According to HSE06@PBE, WSSe (space group P$\bar{3}$m1) has a theoretical band gap E$_g$ of 1.2 eV. Measurements on WSSe (P3m1) find an optical gap of 1.84 eV (film, 1 layer, photoluminescence band centre).